According to LDA, CoAuCuSn3 in No. 164 has a N(E) within ~0.4 eV of EF of 0.517 states/eV per atom.

At the LDA level, Ge substituting for As (site 2 of 3) in In6PAs5 in R3 (1 in 20) (remark: doubtful: it includes the strain energy of another functional's geometry) shows a substitution energy of 1.18 eV.

At the LDA level, WCo in No. 166 shows a N(E) within ~0.2 eV of EF of 1.205 states/eV per atom, an avg. Fermi velocity vF of 3.903 10⁵ m/s, a spin polarization ratio near the Fermi energy of -0.48 % and a max. atomic spin moment ms of 0.203 μ_B.

According to r2SCAN+rVV10, a neutral Cl interstitial in SnClBr in Pnma (24-atom cell, from the pure elements) has a ΔEf of 0.39 eV.

At the r2SCAN level, N_S in Ba2Ca2SbBiS in No. 107 (1 in every 5 substituted) (remark: doubtful) shows a substitution energy of 2.35 eV.

At the PBEsol level, RhCo2Ni3Al6 in No. 99 shows a N(E) within ~0.4 eV of EF of 0.464 states/eV per atom and a max. atomic spin moment ms of 0.156 μ_B.

According to PET-OMat-S (machine-learned potential), a neutral Ga-on-Pt antisite (next to 4 Hf and 8 Pt) in HfPt6Ga in P4/mmm (32-atom cell, from the pure elements) has a ΔEf of 0.46 eV.

According to LDA, β-quartz SiO2 (remark: doubtful: it includes the strain energy of another functional's geometry) has an E_form of -3.03 eV/atom. In experiments on SiO2 (P3121), the formation enthalpy is -910.9 kJ/mol (298 K, Kubaschewski thermochemical tables).

At the HSE06 level, the (11-20) facet of KVSe2 in No. 194 (3.5 Å thin film) (remark: doubtful: the cells may differ in a second way, such as a distortion that only some of them made, so their differences needn't come from the stated change) shows a CBM depth below vacuum of 2.92 eV.

At the r2SCAN level, the (11-20) surface of LiBaAlF6 in P312 (7.7 Å film) shows a calculated band-gap energy of 6.77 eV.

At the HISS level, a (100)-cut slab of RhCo2Pt (roughly 7 Å in thickness, outermost Co sites occupied by Ni) shows a magnetic moment per atom of 1.16 μ_B/atom.

At the optB88-vdW level, V_O^× (site 2 of 6) in In2CrMnO6 in No. 1 (30-site supercell, all Δμ = 0 relative to the elemental phases) (remark: doubtful: it includes the strain energy of another functional's geometry) shows a ΔEf of 4.45 eV.